First-principles data

NaFeAs [P4/nmm] by GGA-PBE -> lattice parameter a 3.954 Å, length of lattice vector c 6.981 Å, D_calc 4.678 g cm⁻³, mean nearest-neighbour distance 2.596 Å, minimum distance from Na to its nearest neighbors 3.001 Å, longest Na–X distance (X = first-shell neighbor) 3.196 Å; vs measured: a = 3.949, c = 7.04 Å (tetragonal, powder, diffraction)
LaSr [#221] by GGA-PBEsol -> D(E) averaged from about 0.2 eV below to about 0.2 eV above E_F 1.724 states/eV per atom, Fermi velocity averaged over the Fermi surface 2.647 10⁵ m/s, total-energy difference E − E_Cmmm 55.63 meV/atom